Compound & Symmetry & System & Method & Computed energy band gap [eV] & observed \\
\hline
zinc-blende HgSe & F-43m & - & B3LYP & 0.0 & band gap 0.0 eV (zero-gap material) \\
ScAlN$_2$ & No. 123 & +3.6% uniaxial strain along [110] & GW (G0W0 from PBE) & 1.8 & - \\
zinc-blende ZnTe & - & at 1 GPa & GW (G0W0 from PBE) & 2.4 & ZnTe (F-43m) at ambient pressure: band gap 2.26 eV (bulk) \\
YGa$_6$ & No. 221 & - & PBE & 0.0 & - \\
φ-AgIn$_2$ & No. 140 & at 1 GPa & PBE & 0.0 & AgIn2 (C16, I4/mcm) at ambient pressure: band gap 0 eV (a metal, no gap) \\
half-Heusler TiNiSi & - & +1.2% uniaxial strain along [001] & HSE06 & 1.0 & - \\
SnCN$_2$ & No. 166 & - & r²SCAN & 0.5 & - \\
SnSi3 & P3m1 & +2% biaxial strain in the (0001) plane & LAK & 0.4 & - \\
VWCO & No. 160 & - & PBE & 0.0 & - \\
RuAl & No. 194 & - & LDA & 0.0 & RuAl (Pm-3m): band gap 0 eV (metallic, no gap) \\
MAX-phase Ti$_2$CGe & - & at 9 GPa & LDA & 0.0 & Ti2CGe (P63/mmc) at ambient pressure: band gap 0 eV (a metal, no gap) \\
cubic GaSb & - & - & HSE06 & 0.7 & band gap 0.8 eV (80 K, optical absorption edge) \\
cubic LiI & - & -2% uniaxial strain along [001] & PBEsol & 4.2 & unstrained LiI (Fm-3m): band gap 6.4 eV \\
CsBiSe$_2$ & No. 166 & - & HSE06 & 1.6 & - \\
AlBN$_2$ & No. 115 & +2% biaxial strain in the (110) plane, other dimensions held & PBE & 3.0 & - \\
B6P & R-3m & +2.4% biaxial strain in the (0001) plane & WC & 2.3 & unstrained B6P (R-3m): band gap 3.3 eV (300 K, indirect) \\
Nb & No. 229 & +1.5% biaxial strain in the (001) plane, other dimensions held & PBEsol & 0.0 & unstrained Nb (Im-3m): band gap 0 eV (a metal, no gap) \\
hcp La & No. 194 & at 2 GPa & r²SCAN+SOC & 0.0 & La (fcc, Fm-3m) at ambient pressure: band gap 0 eV (a metal, no gap) \\
TiH2 & P42/mnm & - & TPSS & 0.0 & TiH2 (Fm-3m): band gap 0 eV (metallic, no gap) \\
YScAlN$_3$ & No. 156 & - & WC & 0.3 & - \\
TaMo$_2$CN$_2$ & No. 187 & - & PBEsol & 0.0 & - \\
AlB2-type HfB2 & P6/mmm & -0.8% uniaxial strain along [0001] & PBE & 0.0 & unstrained HfB2 (P6/mmm): band gap 0 eV (a metal, no gap) \\
zinc-blende GaP & - & - & HSE06@PBE & 2.3 & band gap 2.26 eV (300 K) \\
MgB$_2$C$_2$ & No. 164 & - & HSE06 & 3.0 & - \\
hexagonal graphite (C) & - & +0.5% biaxial strain in the (0001) plane & HSE03 & 0.0 & unstrained C (graphite, P63/mmc): band gap 0.0 eV (0 K) \\
rock-salt KI & - & - & HSE06@PBE & 4.9 & band gap 6.3 eV (rocksalt, 80 K, direct, Γ15(3/2)-Γ1 interband threshold, optical absorption) \\
InAuPdSb & No. 156 & on the lattice of InAuCuSb & LDA & 0.0 & - \\
YAlN$_2$ & No. 156 & +2% biaxial strain in the (0001) plane, other dimensions held & LDA & 1.8 & - \\
BN & P-6m2 & -3% biaxial strain in the (0001) plane & PBE0@PBE & 6.5 & unstrained BN (P-6m2): optical gap 6.04 eV (deep-UV cryogenic micro-photoluminescence of the exciton) \\
wurtzite BP & - & +2.4% biaxial strain in the (11-20) plane, other dimensions held & SCAN & 1.3 & unstrained BP (zinc blende, F-43m): band gap 2.0 eV \\
B2NP & P-4m2 & - & GW (G0W0 from PBEsol) & 1.3 & - \\
zinc-blende CdTe & No. 216 & - & HSE06 & 1.6 & band gap 1.56 eV (zincblende, 300 K) \\